First-principles data

With optB88-vdW, we obtain for calcite-type CMgO3 an E_form of -2.2 eV per atom. In the lab, CMgO3 (R-3c) shows a formation enthalpy of -1112 kJ/mol (298.15 K, aqueous solubility measurements).